Calculated properties

- MgPtCuIn [F-43m]: GGA-PBEsol elastic constant C44 72.00 GPa, Poisson's ratio (Hill average) 0.388
- Mg1 O3 Si1 [Ibam], +2.25% shear strain between [001] and [010]: HSE (remark: without LO-TO splitting) highest zone-center phonon 1127 cm⁻¹; vs observed: unstrained Mg1 O3 Si1 (R-3): highest zone-centre phonon = 802 cm⁻¹ (powder, 293 K, Raman spectroscopy)
- Mg1 Pb1 S4 Sn1 Zn1 [P2/m], +2.4% uniaxial strain along [010]: BEEF-vdW calculated band gap 0.2 eV
- B5N3PAs [Imm2], +2.25% shear strain between [001] and [100]: GFN1-xTB (tight binding) lowest optical phonon at the zone centre (negative if imaginary) 169.5 cm⁻¹
- Al3 Ta2 [Fdd2]: GGA-PBEsol density of states within about 0.2 eV of the Fermi level 0.585 states/eV per atom
- ordered ZnSe0.6S0.2Te0.2 [Cm], +2% biaxial strain in the (001) plane, other dimensions held: evGW0@r²SCAN calculated band gap 2.3 eV
- Cs1 Li1 O4 Te1 [F-43m]: AM05 Poisson's ratio (Hill average) 0.340, longitudinal speed of sound in a polycrystal 3.545 km/s, transverse speed of sound in a polycrystal 1.744 km/s, elastic Debye temperature 205.8 K
- Ag2 S3 Si1 [Cc], -3% uniaxial strain along [010], other dimensions held: r²SCAN calculated band gap 1.9 eV
- B1 Br2 Cd2 O3 Rb1 [R32]: GGA-PBEsol formation energy -1.6 eV per atom
- As1 Bi2 Sb1 Se2 Te4 [Pm]: optB86b-vdW (remark: doubtful: the gap is so narrow that the bands may be inverted) electron effective mass 0.16 electron masses
- N3 Nb1 Ti1 V1 [Cm]: r²SCAN formation energy -1.4 eV per atom
- AcHgO6I [P312], -3% biaxial strain in the (0001) plane: r²SCAN strain normal to the (0001) plane 3.900 %
- Ba3 S1 Te2 [P-3m1]: GGA-PBEsol (remark: without LO-TO splitting) highest zone-center phonon 183 cm⁻¹
- Ga1 Li1 Rh2 [Fm-3m], on the lattice of LiRh2Al: HSE calculated band gap 0.0 eV
- zinc-blende BP [F-43m], -2.4% uniaxial strain along [001]: HSE06+BSE refractive index at 589 nm with excitons 3.221; vs observed: unstrained BP (F-43m): refractive index = 3
- HfZrS2Te2 [P3m1]: r²SCAN+rVV10 (remark: without LO-TO splitting) highest zone-center phonon 296 cm⁻¹
- F3 Ga1 [R-3c]: SCAN (remark: doubtful: it includes the strain energy of another functional's geometry) formation energy -2.8 eV per atom; vs observed: formation enthalpy = -1163 kJ/mol, or -3.0134 eV/atom (298 K)
- C1 Cu2 Sc2 [R-3m]: r²SCAN+D3(BJ)+SOC (remark: doubtful: it includes the strain energy of another functional's geometry) formation energy -0.2 eV per atom
- As1 S1 Sn2 [R-3m], -3.6% uniaxial strain along [11-20]: GGA-PBEsol (remark: without LO-TO splitting) highest zone-center phonon 164 cm⁻¹
- Si7C [Amm2], -2% biaxial strain in the (010) plane: GFN1-xTB (tight binding) volume 19 Å³ per atom
- InGa2AlSb4 [I-4]: PBEsol+D3(BJ) calculated band gap 0.2 eV
- Cr2 V1 [I4/mmm]: r²SCAN elastic Debye temperature 558.7 K
- Ag1 Li1 Na1 Sb1 [P6_3mc], +1% biaxial strain in the (0001) plane: vdW-DF3-opt1 volume 22 Å³ per atom
- Al1 B2 N3 [Imm2], at 6 GPa: HSE calculated smallest direct gap 4.790 eV
- Ge2 Ti1 [I4/mmm]: rMS-RPBEl density of states within about 0.2 eV of the Fermi level 0.919 states/eV per atom, mean Fermi velocity 4.322 10⁵ m/s
- InGa4P5 [I-4m2]: r²SCAN formation energy -0.5 eV per atom
- Al1 H1 K1 Sb1 [R3m], +1% biaxial strain in the (0001) plane: GGA-PBEsol volume 26 Å³ per atom
- beta-Al2TiO5, +1.5% biaxial strain in the (100) plane, other dimensions held: r²SCAN (remark: without LO-TO splitting) highest zone-center phonon 864 cm⁻¹
- Au1 Zn1 [P2_13]: HSE12 (remark: doubtful: the k-mesh, or the interpolation on it, may be too coarse) density of states within about 0.2 eV of the Fermi level 0.190 states/eV per atom
- In1 O2 Sc1 [R-3m]: GGA-PBEsol elastic Debye temperature 393.7 K
- Al3 Pt2 [I4/mmm]: GGA-PBEsol density of states within about 0.2 eV of the Fermi level 0.245 states/eV per atom, Drude plasma energy (mean over directions) 6.393 eV, Drude plasma energy (in the basal plane) 7.507 eV, Drude plasma energy (along c) 3.145 eV, resistivity times mean free path, ρλ (mean over directions) 12.73 10⁻¹⁶ Ω m², resistivity times mean free path, ρλ (in the basal plane) 9.195 10⁻¹⁶ Ω m²
- ordered Mg0.4Zn0.6S0.2Se0.8 [R3m], -1.6% biaxial strain in the (10-10) plane: GGA-PBEsol lowest optical phonon at the zone centre (negative if imaginary) 30.74 cm⁻¹